## ZnTe [P42/mnm], (100) surface, 14.8 Å film
HSE06 results
calculated bandgap energy: 2.5 eV
experimental value: bulk ZnTe (F-43m): band gap = 2.26 eV

## In4Sb2Te9 [C2/m]
rev-vdW-DF2 results
calculated bandgap energy: 0.0 eV

## Pt₂Nb, film with its surfaces parallel to the (110) planes, ca. 10 Å thick, outermost niobium exchanged for hafnium
r2SCAN results
calculated bandgap energy: 0.0 eV

## (110)-oriented cubic In₂Rh surface [Fm3̄m], 11.1 Å thick film
HSE06 results
calculated bandgap energy: 0.0 eV

## monoclinic ordered ZnSn₀.₂₅Si₀.₇₅P₂ [C2]
HSE06 results
calculated bandgap energy: 2.0 eV

## (001)-oriented orthorhombic Cu₃Au₂ surface [Immm], 14.6 Å thick film
HSE06 results
calculated bandgap energy: 0.0 eV

## ScZrS3 [P-6c2]
r2SCAN results
calculated bandgap energy: 0.0 eV

## Zn₂Pt₃, film with its surfaces parallel to the (0001) planes, ≈11-Å-thick layer, film plane {111} in the underlying cubic frame, outermost Pt exchanged for Rh
PBEsol results
calculated bandgap energy: 0.0 eV

## CrSnO4 [I-4m2], (100) surface, 5.7 Å film
PBEsol results
calculated bandgap energy: 0.0 eV

## Heusler HfPd2Sn [Fm-3m], (110) surface, 11.5 Å film
LDA results
calculated bandgap energy: 0.0 eV

## (010)-oriented monoclinic ordered Ga₁.₅Al₀.₅Se₀.₅Te₂.₅ surface [Cm], 4.1 Å thick film
HISS results
calculated bandgap energy: 2.6 eV

## monoclinic Ni₂Zr₃Sc₂ [C2/m]
PBEsol results
calculated bandgap energy: 0.0 eV

## Cr2SbTe6 [P-31m], (11-20) surface, 3.5 Å film
LDA+SOC results
remark: not the ground state
calculated bandgap energy: 0.0 eV

## (110)-oriented cubic ZnCuScMg surface [F4̄3m], 4.5 Å thick film
HSE06 results
calculated bandgap energy: 0.0 eV

## (001)-oriented orthorhombic CdNaAs surface [Pnma], 16.0 Å thick film
optB86b-vdW results
calculated bandgap energy: 0.0 eV

## HfZrCN [I-4m2]
HSE06 results
calculated bandgap energy: 0.0 eV

## tetragonal UNCl [P4/nmm]
PBEsol+SOC results
remark: doubtful
calculated bandgap energy: 0.0 eV

## (112̄0)-oriented rhombohedral ZnAg₂Sr surface [R3m], 4.5 Å thick film
HSE06 results
calculated bandgap energy: 0.0 eV

## monoclinic TaHfSe₂Te₂ [Cm], 2D sheet, 1L
r²SCAN+D3(BJ) results
calculated bandgap energy: 0.0 eV

## (101̄0)-oriented trigonal Bi₂Hg surface [P3̄m1], 15.6 Å thick film
r²SCAN+D3(BJ)+SOC results
calculated bandgap energy: 0.0 eV

## (110)-oriented tetragonal ZrScN₂ surface [P4/mmm], 11.3 Å thick film
LDA results
calculated bandgap energy: 0.0 eV

## (010)-oriented monoclinic AlIn₂Sb₃ surface [Cm], 8.6 Å thick film
HSE06 results
calculated bandgap energy: 0.0 eV

## (110)-oriented monoclinic Ti₃Ba₂Se₈ surface [C2/m], 19.8 Å thick film
TASK results
calculated bandgap energy: 1.2 eV

## Li6UO6 [R-3m], (10-11) surface, 15.5 Å film
HSE06 results
calculated bandgap energy: 4.1 eV